Simulation summary

Co6 Ge6 Ti1 [P6/mmm], -2.4% biaxial strain in the (11-20) plane by PBEsol (remark: doubtful) => energy relative to the unstrained structure 21.18 meV/atom
Si4 Ta2 Ti1 Zr1 [Pmm2] by r2SCAN => computed band gap 0.00 eV
Cr1 N8 W7 [P3m1] by SevenNet-l3i5 (machine-learned potential) => E_form -0.30 eV per atom
C1 Nb2 O2, freestanding sheet, +2% biaxial strain in its plane by r2SCAN => DOS within ~0.2 eV of EF 0.190 states/eV per atom, energy relative to the unstrained structure 15.79 meV/atom, average in-plane stress σ2D (+ tensile, − compressive) 7.329 N/m
demicheleite-(I) (BiSI) [Pnma] by LDA => atomic volume 28.4 Å³/atom; vs measured: volume = 29.62 Å³/atom (diffraction)
Ge2 S1 Se1 Zr2 [P4mm] by PET-OMAD-S (machine-learned potential) => stiffness matrix element C44 65.00 GPa
Mg2ZnCu3 [R-3m] by PBEsol (remark: doubtful: it includes the strain energy of another functional's geometry) => E_form -0.17 eV per atom
Au7 Rb4 Sn2 [R-3m], +2.25% biaxial strain in the (11-20) plane by PBE => DOS within ~0.4 eV of EF 0.264 states/eV per atom, energy relative to the unstrained structure 4.420 meV/atom, mean in-plane stress σ∥ (positive = tensile) 0.954 GPa
2H-WS2 by GFN1-xTB (tight binding) => softest optical mode frequency at q = 0 (negative if unstable) 23.56 cm^-1
Cu [Fm-3m], +1.6% biaxial strain in the (001) plane by MEAM (force field) => atomic volume 11.9 Å³/atom; vs measured: unstrained Cu (Fm-3m): volume = 11.83 Å³/atom (diffraction)
Ba1 O2 S1 Sn1 [P4/mmm], at 2 GPa by r2SCAN => atomic volume 17.7 Å³/atom
Al2 Cu5 Rh1 [R-3m] by r2SCAN => DOS within ~0.2 eV of EF 0.288 states/eV per atom
Cd2 Se2 Sn1 Te1 [Immm] by MACE-MPA-0 (machine-learned potential) => bulk modulus B0 46 GPa
cubic perovskite KPbBr3 [Pm-3m] by MACE-MPA-0 (machine-learned potential) => atomic volume 42.7 Å³/atom
Co [Fm-3m] by PBEsol (remark: doubtful) => ρ 9.409 g/cm3; vs measured: density = 8.8 g/cm³ (fcc, 298 K)
WGeSi [Cm] by PET-OMat-S (machine-learned potential) => E_form -0.11 eV per atom
AlBNSb [P-6m2] by PBE+D3 => atomic volume 17.1 Å³/atom
Fe2PdNi [P4/mmm], +3% biaxial strain in the (001) plane, other dimensions held by MACE-MPA-0 (machine-learned potential) => energy relative to the unstrained structure 21.59 meV/atom, mean in-plane stress σ∥ (positive = tensile) 8.700 GPa
HgZnSSe [P3m1] by vdW-DF-C09 => atomic volume 24.2 Å³/atom
Hf1 S1 Se1 [P3m1], +2% uniaxial strain along [11-20] by PBE+D3(BJ) => lattice parameter a 3.668 Å, unit-cell parameter c 5.892 Å, ρ 6.923 g/cm3, ⟨dNN⟩ 2.579 Å, shortest Hf–neighbor distance in the first coordination shell 2.537 Å, longest Hf–neighbour distance in the first coordination sphere 2.684 Å
Hf1 S6 Zr2 [P-3m1] by WC (remark: doubtful: it includes the strain energy of another functional's geometry) => E_form -1.49 eV per atom
hcp Zn by r2SCAN => DOS within ~0.2 eV of EF 0.233 states/eV per atom, mean Fermi velocity ⟨vF⟩ 11.97 10⁵ m/s
Cu3NbSe3S [R3m], -1% biaxial strain in the (11-20) plane by r2SCAN => unit-cell parameter c 9.782 Å, ρ 5.247 g/cm3, ⟨dNN⟩ 2.364 Å, shortest Cu–neighbor distance in the first coordination shell 2.311 Å, longest Cu–neighbour distance in the first coordination sphere 2.463 Å, strain along the (11-20) plane normal 0.643 %
face-centered cubic Sb by LDA => atomic volume 25.7 Å³/atom; vs measured: volume = 24.49 Å³/atom (diffraction)
ordered RbCl0.5Br0.5 [P4mm] by PBE => electron effective mass m* 0.35 m_0
anatase (TiO2) by PBEsol => lattice parameter a 3.773 Å, unit-cell parameter c 9.552 Å, ρ 3.902 g/cm3, ⟨dNN⟩ 1.929 Å, shortest O–neighbor distance in the first coordination shell 1.929 Å, longest O–neighbour distance in the first coordination sphere 1.983 Å; vs measured: a = 3.786 Å (anatase, 298 K), density = 3.9 g/cm³ (anatase, specific gravity)
Ca1 Pb1 Te2 [P4/mmm], +0.8% biaxial strain in the (001) plane by PBE => lattice parameter a 4.630 Å, unit-cell parameter c 6.476 Å, ρ 6.009 g/cm3, ⟨dNN⟩ 3.238 Å, shortest Pb–neighbor distance in the first coordination shell 3.238 Å, longest Pb–neighbour distance in the first coordination sphere 3.274 Å
ordered CdTe0.75Se0.25 [P-43m], +1% biaxial strain in the (111) plane by HSE06 => computed band gap 0.96 eV
Hf1 Mo1 O4 [P2_1/c] by PBEsol => average distance from the Mo site to its 6 nearest neighbors 2.027 Å
SrAu5 [P6/mmm] by vdW-DF2 => E_form -0.52 eV per atom
Al4 S1 Se2 Te1 [P3] by MACE-MPA-0+D3(BJ) (machine-learned potential) => shear modulus (VRH average) 18.28 GPa, Young's modulus (Voigt–Reuss–Hill average) 46.30 GPa, highest zone-center phonon frequency of the computed cell 426.5 cm^-1, relative energy vs. P3m1 ordering -27.45 meV/atom
Ni4 Zn1 Zr1 [F-43m] by PBEsol => DOS within ~0.2 eV of EF 0.614 states/eV per atom